Calculated properties

crystal & symmetry & system & method & remark & result & experiment \\
\hline
potassium gold germanide KAuGe$_2$ & No. 123 & - & HSE06 hybrid DFT & - & calculated lowest direct bandgap 0.886 eV; reciprocal of the direction-averaged inverse hole effective mass 0.476 m_0 & - \\
Ti$_3$Zn$_2$In intermetallic & No. 123 & - & PBEsol+DMFT & - & calculated E$_{gap}$ 0.00 eV & - \\
V2PtSi2 & Immm & - & r2SCAN meta-GGA & - & electronic DOS in a window of about ±0.2 eV centered on the Fermi energy 0.609 states/eV per atom & - \\
lithium calcium cobalt hydride LiCaCoH$_6$ & No. 216 & +1% (110) biaxial strain & r2SCAN meta-GGA & - & calculated E$_{gap}$ 2.54 eV & - \\
barium zinc silicide BaZnSi & No. 187 & - & optB88-vdW & without LO-TO splitting & highest optical phonon frequency at Γ 251 cm-1 & - \\
Y$_2$AgSn intermetallic & No. 38 & - & HSE06 hybrid DFT & - & calculated E$_{gap}$ 0.00 eV & - \\
Mg$_5$Pt$_3$ intermetallic & No. 65 & - & DFT (PBEsol) & - & electronic DOS in a window of about ±0.2 eV centered on the Fermi energy 0.312 states/eV per atom; G$_{VRH}$ 33.75 GPa; VRH Young's modulus 90.98 GPa; Poisson's ratio (Voigt–Reuss–Hill average) 0.348; longitudinal wave speed c$_L$ in a polycrystal 4.020 km s⁻¹; shear sound speed (polycrystalline) 1.941 km s⁻¹ & - \\
indium gallium selenide InGaSe$_2$ & No. 166 & - & WC & - & electronic DOS in a window of about ±0.2 eV centered on the Fermi energy 0.405 states/eV per atom; Fermi velocity averaged over the Fermi surface 7.406 10⁵ m/s & - \\
Bi2Ti4O11 & C2/m & -1% uniaxial strain along [010] & HSE06 hybrid DFT & - & frequency of the lowest Γ-point optical mode (negative values denote imaginary frequencies) -53.70 cm-1 & - \\
CuGa$_3$As$_2$Te$_2$ & No. 115 & - & DFT-LDA & - & formation energy from the elements -0.26 eV per atom & - \\
ReNi$_5$ intermetallic & No. 65 & - & DFT (PBEsol) & without LO-TO splitting & highest optical phonon frequency at Γ 283 cm-1 & - \\
tungsten silicide WSi$_2$ & No. 70 & - & HSE06 hybrid DFT & - & mean atomic volume 13.3 Å³ per atom & WSi2 (I4/mmm): volume = 13.48 Å³/atom (diffraction) \\
tantalum palladium germanide TaPdGe$_2$ & No. 129 & - & HSE06 hybrid DFT & - & frequency of the lowest Γ-point optical mode (negative values denote imaginary frequencies) 81.87 cm-1 & - \\
TiGeO$_4$ & No. 65 & - & GLLB-SC & - & calculated lowest direct bandgap 3.136 eV & - \\
corundum-type In$_2$S$_3$ & - & at 4 gigapascals & r2SCAN meta-GGA & - & a-axis length 6.520 Å; c lattice constant 17.40 Å; density ρ 5.069 g/cm3; mean NN distance 2.529 Å; mean In-site bond distance (CN = 6) 2.602 Å & In2S3 (R-3c) at ambient pressure: a = 6.561, c = 17.57 Å (diffraction); In2S3 (β, I41/amd) at ambient pressure: density = 4.613 g/cm³ (single crystal) \\
magnesium zinc selenide MgZn$_3$Se$_4$ & No. 215 & - & DFT (PBEsol) & - & average ε$_∞$ 6.649; mean long-wavelength refractive index 2.579; birefringence (n$_e$ − n$_o$) 0.000 & - \\